Simulation summary

C<sub>9</sub>H<sub>5</sub>N [P-1] by PET-MAD-S 1.6+D3(BJ) (machine-learned potential) -> lowest zone-centre optic mode frequency (negative when imaginary) 20.85 cm⁻¹
Fe<sub>2</sub>S<sub>3</sub>N [Pm] by r²SCAN+rVV10 -> total magnetic moment per atom 0.16 μB/atom
Pt<sub>3</sub>Ni<sub>3</sub>GeSi<sub>2</sub> [I-4m2], at 6 GPa by r2SCAN -> cell volume per atom 13.9 A^3/atom
Y<sub>4</sub>Au<sub>3</sub>Zn [P4/mmm] by PET-OMAD-S (machine-learned potential) -> lowest zone-centre optic mode frequency (negative when imaginary) 42.82 cm⁻¹
Y<sub>2</sub>NiO<sub>4</sub> [I4/mmm] by r²SCAN+rVV10 (remark: doubtful: it includes the strain energy of another functional's geometry) -> ΔH<sub>f</sub> -2.99 eV atom⁻¹
Pd<sub>4</sub>CuAgSn<sub>2</sub> [P4/nmm] by TASK (remark: doubtful) -> reflectance at 589 nm 63.81 %, extinction coefficient k at 589 nm 2.708
TaWMo2S8 [Cm] by r²SCAN+D3(BJ) -> cell volume per atom 18.2 A^3/atom
Mn<sub>2</sub>FeNi<sub>2</sub>CoAl<sub>2</sub> [P-4m2] by r2SCAN (remark: doubtful: the run may have ended in a false, metastable or unconverged electronic or spin state) -> C11 164.6 GPa, C12 -68.22 GPa, C13 12.61 GPa, C33 -69.90 GPa
Hf2ZrSnS8 [P2] by SevenNet-l3i5+D3(BJ) (machine-learned potential) -> cell volume per atom 22.0 A^3/atom
YNiSb [F-43m], +0.8% biaxial strain in the (001) plane by HSE06 -> theoretical band gap 0.41 eV
D019 MoCo<sub>3</sub>, +0.5% biaxial strain in the (0001) plane by EAM (force field) -> cell volume per atom 12.3 A^3/atom [experimental value: unstrained MoCo3 (P63/mmc): volume 11.69 Å³/atom (diffraction)]
Gd<sub>4</sub>PtHg<sub>2</sub>Ga [Pmmm], -2.25% uniaxial strain along [010] by PBEsol -> lowest zone-centre optic mode frequency (negative when imaginary) 13.64 cm⁻¹
Ge4SPoTe2 [Fmm2], +0.8% biaxial strain in the (001) plane by MN15 -> theoretical min. direct gap 1.893 eV
LiF<sub>2</sub>H [R-3m], +4.5% biaxial strain in the (11-20) plane by HSEsol -> theoretical band gap 10.01 eV
CdMg4O5 [I4/mmm] by PBEsol -> ΔH<sub>f</sub> -2.40 eV atom⁻¹
manganese disilicide [Fm-3m] by r2SCAN -> density of states N(E) averaged over approximately E<sub>F</sub> ± 0.2 eV 0.452 states/eV per atom, average Fermi velocity 6.057 10⁵ m/s, electron spin polarization in an energy window around E<sub>F</sub> -36.91 %, highest spin moment of any atom 2.143 Bohr magnetons
MoCo<sub>2</sub>Ni [P4/mmm] by PET-OMat-S (machine-learned potential) (remark: without LO-TO splitting) -> maximum zone-center phonon frequency (no LO-TO splitting) 239 cm⁻¹
In<sub>2</sub>Ga<sub>3</sub>AlAs<sub>6</sub> [C222], +3% biaxial strain in the (001) plane by TM -> cell volume per atom 24.9 A^3/atom
Ga<sub>2</sub>Sn<sub>4</sub>BiAs [Aem2], +2.4% biaxial strain in the (001) plane by LDA -> density of states N(E) averaged over approximately E<sub>F</sub> ± 0.4 eV 0.180 states/eV per atom
RuCoPtAl [F-43m] by HSE06 -> total magnetic moment per atom 0.73 μB/atom
SrNi<sub>3</sub>O<sub>4</sub> [P4/mmm] by MS1 -> density of states N(E) averaged over approximately E<sub>F</sub> ± 0.2 eV 0.388 states/eV per atom, highest spin moment of any atom 0.944 Bohr magnetons
W2MoCo2Si4 [P3m1] by SCAN -> density of states N(E) averaged over approximately E<sub>F</sub> ± 0.2 eV 0.295 states/eV per atom
Nb<sub>2</sub>VW [P4/mmm] by MACE-MPA-0 (machine-learned potential) -> ΔH<sub>f</sub> 0.01 eV atom⁻¹
InGa4AlP6 [Pmm2] by PBEsol -> ΔH<sub>f</sub> -0.39 eV atom⁻¹